DFT results

[LDA] zinc-blende magnesium selenide (space group No. 216), (110)-oriented surface, thickness t = 16.8 Å: calculated band gap = 2.5 eV; vs experimental value: bulk MgSe (zinc blende, F-43m): band gap = 4.05 eV (300 K)
[HSE06@PBE] ε-gallium(II) selenide: calculated band gap = 1.5 eV; vs experimental value: band gap = 1.99 eV (band-edge photoluminescence peak)
[HSE06@PBE] In3AlGa2P3As3 (space group P31m), (10-10) surface, 6.2 Å film: calculated band gap = 1.5 eV
[HSE06@PBE] zinc-blende cadmium sulphide, (110)-oriented surface, thickness t = 10.3 Å: calculated band gap = 2.4 eV; vs experimental value: bulk CdS (sphalerite, F-43m): band gap = 2.4 eV